Within MACE-MPA-0 (machine-learned potential), BaSnTi2O6 (space group Pmm2, No. 25) (remark: doubtful: it relaxed to a cell whose proportions differ from the given one's by over 8%) is found to have a wavenumber of the lowest-lying optical phonon at the Brillouin zone centre (negative if imaginary) of 86.87 cm⁻¹. Ir2GaPb (space group P-6m2) was studied in GGA-PBEsol, where its enthalpy of formation equals 0.11 eV per atom. Within SevenNet-0 (machine-learned potential), copper indium oxide (CuInO2) (space group P4mm, No. 99) is found to have a cell volume per atom of 13.8 Å³/atom. As measured, CuInO2 (R-3m) has a volume of 13.60 Å³/atom (diffraction). Within GGA-PBE, TiHfO4 (space group F-43m, No. 216) is found to have a theoretical minimum direct band gap of 3.971 eV. Within GGA-PBE, Y3FeAs3 (space group Cmce, No. 64) is found to have a cell volume per atom of 22.6 Å³/atom. NaAuH2O2 (space group Pm) was studied in GGA-PBE, where its mean density of states in a window of roughly ±0.2 eV centred on E_F equals 0.112 states/eV per atom. Within PBE+D3(BJ), In3GaSe3S (space group P3m1) is found to have a theoretical band gap of 0.46 eV. AlBNP (space group P-6m2, No. 187) was studied in r²SCAN+D3(BJ)-ATM, where its enthalpy of formation equals -0.57 eV per atom. Within PBE+D3(BJ), HfZrF8 (space group P2, No. 3) is found to have a wavenumber of the lowest-lying optical phonon at the Brillouin zone centre (negative if imaginary) of 100.9 cm⁻¹. Within HSEsol, BaPbZr2O6 (space group Amm2) is found to have a theoretical band gap of 4.56 eV. Within r²SCAN, Cd4S3Se (space group Pm, No. 6) is found to have a cell volume per atom of 26.2 Å³/atom. Within revPBE, LaMg (space group Pm-3m) (on the lattice of LaHg) is found to have a mean density of states in a window of roughly ±0.2 eV centred on E_F of 0.937 states/eV per atom and an average v_F of 3.910 10⁵ m/s. Hf4Zr2NbN7 (space group C2/m, No. 12) (under uniaxial strain of +1.5% in the [001] direction) was studied in MACE-MPA-0 (machine-learned potential), where its E_strain equals 2.251 meV/atom and its σ (uniaxial, tension positive) equals 4.038 GPa. InGaSSe (space group P-6m2, No. 187) was studied in PET-OMat-S+D3(BJ) (machine-learned potential), where its bulk modulus B equals 30 GPa. SnMgSTe (space group R3m, No. 160) was studied in HSE06@PBE, where its theoretical band gap equals 0.47 eV. ZrSn2SiO8 (space group C2/m, No. 12) was studied in GGA-PBE, where its crystal density equals 5.859 g/cm³, its mean NN distance equals 1.923 angstrom, its unit cell dimension a equals 9.228 angstrom, its lattice parameter b equals 6.273 angstrom, its unit-cell edge length c equals 4.747 angstrom and its lattice parameter β (conventional cell) equals 90.78 degrees.